With GGA-PBE, we obtain for the (100) C38-type MnAlGe surface (film 9.6 angstroms in thickness) (remark: doubtful: it includes the strain energy of another functional's geometry) a surface energy of 1.37 J/m^2.
With HSE06@PBE, we obtain for the (001) BiSeCl surface (Pnma) (film 15.6 angstroms in thickness) a calculated E_g (direct) of 2.389 eV.
With r²SCAN+D3(BJ), we obtain for a freestanding sheet of Ga4Se3S (Cm) (number of layers: 1) a calculated E_g (direct) of 2.644 eV.
With r²SCAN, we obtain for the (100) Cr2In surface (I4/mmm) (film 9.0 angstroms in thickness) a mean NN distance of 2.360 angstrom, a film thickness t from the outermost nuclear positions of 8.300 angstrom and a shortest interatomic distance of 2.118 angstrom.
Calculations on a freestanding sheet of alpha-SnO (P4/nmm) (number of layers: 1) with r²SCAN yield an electron affinity (EA) of 2.33 eV. Experiment gives SnO (P4/nmm) an electron affinity of 3.8 eV (printed film about 4 nm thick, UPS).
Calculations on CdHgZn3S5 (R3m) with Stillinger-Weber (force field) yield a lowest zone-center optical phonon frequency (negative if imaginary) of 38.83 cm⁻¹.
Calculations on CsRbCd2Br6 (Fm-3m) with r²SCAN yield a mean atomic volume of 33.8 Å3/atom.
Calculations on a freestanding sheet of InGaSe2 (P3m1) (number of layers: 1) with HSE06+D3(BJ) (remark: doubtful) yield an E_vac − E_VBM of 6.36 eV.
With GGA-PBE, we obtain for a V_Mn^0 center (14-fold site) in Ta3Mn3Sb2 (Pmm2) (32-atom host supercell) a DOS within ~0.4 eV of E_F of 0.785 states/eV per atom, a spin polarization near E_F of 7.64 %, a net μ_spin per cell of 20.26 μB and a largest local spin magnetic moment μ_spin of 2.447 μB.
With GGA-PBE, we obtain for the (110) GeSiO4 surface (C222_1) (film 5.1 angstroms in thickness) an E_vac − E_VBM of 8.41 eV.
Calculations on the (100) face of stishovite (SiO2) (P4_2/mnm) (film 12.6 angstroms in thickness) with GGA-PBE yield an electron affinity (EA) of 3.84 eV. Measurements on SiO2 (phase not stated) find an electron affinity of 0.9 eV.
Calculations on anatase-type SnO2 with MACE-MPA-0 (machine-learned potential) yield a mean atomic volume of 14.1 Å3/atom. When SnO2 (P42/mnm) is measured, the volume is 11.91 Å³/atom (diffraction).
With GGA-PBE, we obtain for the (10-10) surface of α-NiS (P63/mmc) (6.0 Å film) a work function Φ of 5.39 eV.
Calculations on the (11-20) surface of CdZnTe2 (P3m1) (8.8 Å film) with GGA-PBEsol yield an electron affinity (EA) of 3.55 eV.
With HSE06@PBE, we obtain for the (110) PbSnO2 surface (Imma) (film 5.9 angstroms in thickness) a calculated E_g (direct) of 2.689 eV.
Calculations on the (100) Te5Se surface (C2) (film 5.9 angstroms in thickness) with HSE06 yield an electron affinity (EA) of 4.93 eV.
With HSE06, we obtain for the (100) Ca4P2O surface (I4/mmm) (film 11.1 angstroms in thickness) a calculated E_g (direct) of 0.673 eV.
Calculations on the (11-20) WC-type MoN surface (film 7.2 angstroms in thickness) with GGA-PBE yield a mean NN distance of 2.122 angstrom, a film thickness t from the outermost nuclear positions of 5.620 angstrom and a shortest interatomic distance of 2.073 angstrom.
With SevenNet-l3i5 (machine-learned potential), we obtain for a Pb_Al center (next to 3 As and 1 P) in GaAl2P2As (P3m1) (substitution level 1/8) an energy of substitution of 1.87 eV.
With GGA-PBEsol, we obtain for the (110) zinc-blende GaN surface (film 20.7 angstroms in thickness) an electron affinity (EA) of 4.26 eV. When GaN (wurtzite, P63mc) is measured, the electron affinity is 4.2 eV.
Calculations on MgZnCdO3 (Cm) with PBE+D3 yield a mean atomic volume of 13.5 Å3/atom.
Calculations on the (110) Li4BaN2 surface (I4_1/amd) (film 4.1 angstroms in thickness) with PBE+D4 yield an E_vac − E_VBM of 2.01 eV.
With revPBE+D3, we obtain for Sb4S3Te3 (Cm) a m_e* of 0.22 mₑ.
Calculations on beta-Nb2N with GGA-PBEsol yield a DOS within ~0.4 eV of E_F of 0.415 states/eV per atom.
Calculations on Rh2CdGe3 (Fmm2) with SCAN (remark: doubtful: it includes the strain energy of another functional's geometry) yield a formation energy per atom of -0.25 eV atom⁻¹.
Calculations on a freestanding sheet of FeNi2Br6 (C2/m) (number of layers: 1) with rev-vdW-DF2 yield a mean NN distance of 2.545 angstrom, a thickness between the outermost atoms of 2.987 angstrom, a unit-cell edge length a of 3.649 angstrom and a lattice constant b of 19.04 angstrom.
Calculations on a freestanding sheet of MnPtS4 with LDA yield a largest local spin magnetic moment μ_spin of 2.845 μB.
With GGA-PBE, we obtain for a sheet of WMoSe3Te (P2/m) (1 layer) (remark: doubtful) an electron affinity (EA) of 3.44 eV.
With GGA-PBEsol, we obtain for Al substituting for Cd in Mg2SnCdSe4 (P4/mmm) (1 in 4) a DOS within ~0.4 eV of E_F of 0.110 states/eV per atom.
With WC, we obtain for the (11-20) Ga3P2As surface (P3m1) (film 7.8 angstroms in thickness) an E_vac − E_VBM of 5.24 eV.
With r²SCAN, we obtain for the (010) In3Ga2P4As surface (Imm2) (film 4.1 angstroms in thickness) a calculated E_g (direct) of 1.555 eV.
Calculations on W3MoSe4TeS3 (Pm) with r²SCAN+rVV10 yield a hole effective mass m_h* harmonically averaged over directions of 0.829 mₑ.